formula & symmetry & system & theory & remark & result & experiment \\
\hline
tetragonal SiS$_2$ & No. 122 & -3% uniaxial strain along [100] & DFT (r2SCAN) & - & volume per atom 21.9 Å^3/atom & unstrained SiS2 (I-42d): volume 21.34 Å³/atom (diffraction) \\
Ba$_2$ScNbO$_6$ (barium scandium niobium oxide) & No. 123 & P4/mmm order with 33% unlike pairs & DFT (PBE) & - & calculated bandgap 0.48 eV & - \\
rutile HfO$_2$ & - & +3% uniaxial strain along [110], other dimensions held & DFT (PBEsol) & - & strain energy 14.60 meV atom⁻¹; longitudinal stress in uniaxial tension (+) or compression (−) 12.03 GPa & - \\
Ru$_2$Si (ruthenium silicide) & No. 194 & on the lattice of Ni2Si & DFT (PBE) & - & density of states within about 0.2 eV of the Fermi energy 1.002 states/eV per atom & - \\
SnSi$_3$C$_4$ & No. 8 & - & DFT (PBEsol) & - & lowest optical-branch frequency at the BZ center (negative for an imaginary mode) 151.9 cm⁻¹ & - \\
Zn2HgSeTe2 & P3m1 & - & DFT (PBEsol) & - & volume per atom 28.2 Å^3/atom & - \\
TiW2NbSi4 & Pmm2 & +2% uniaxial strain along [010] & DFT (PBEsol) & - & volume per atom 14.8 Å^3/atom & - \\
BiGa$_2$AlN$_4$ (bismuth gallium aluminum nitride) & No. 6 & - & PET-OMAD-S+D3(BJ) (machine-learned potential) & - & formation energy -0.40 eV atom⁻¹ & - \\
Ti$_2$AgCu intermetallic & No. 99 & -0.75% biaxial strain in the (001) plane & PET-OMat-S (machine-learned potential) & - & strain energy 0.636 meV atom⁻¹; mean biaxial stress (tension positive) -0.841 GPa & - \\
Li2Mn3TaO8 & C2/m & - & PET-OMat-S (machine-learned potential) & - & volume per atom 11.4 Å^3/atom & - \\
AlCl3 (aluminum chloride) & Cmcm, No. 63 & - & DFT (PBE) & - & volume per atom 24.5 Å^3/atom & AlCl3 (C2/m): volume 22.09 Å³/atom (diffraction) \\
B2 CsBr & - & - & DFT (r2SCAN) & - & calculated minimum direct band gap 5.174 eV & band gap 7.3 eV (CsCl type, mostly low-temperature values) \\
MgGeN$_2$ & No. 156 & at 6 GPa & DFT (PBEsol) & - & lowest optical-branch frequency at the BZ center (negative for an imaginary mode) 149.2 cm⁻¹ & - \\
TiMoS$_2$Se$_2$ & No. 156 & - & GFN1-xTB (tight binding) & doubtful: it relaxed to a cell whose proportions differ from the given one's by over 8% & calculated minimum direct band gap 0.431 eV & - \\
Ni$_4$GeSi$_3$ & No. 146 & -3% biaxial strain in the (0001) plane, other dimensions held & DFT (PBE) & - & density of states within about 0.2 eV of the Fermi energy 0.357 states/eV per atom; strain energy 28.39 meV atom⁻¹; mean biaxial stress (tension positive) -13.40 GPa & - \\
NbSi$_2$C$_3$ & No. 156 & - & r²SCAN+rVV10 & - & ρ 4.704 g/cm3; nearest-neighbor distance averaged over all atoms 1.851 Å; lattice parameter a 2.868 Å; lattice parameter c 9.172 Å; avg. 1NN shell distance (Nb site) 2.232 Å & - \\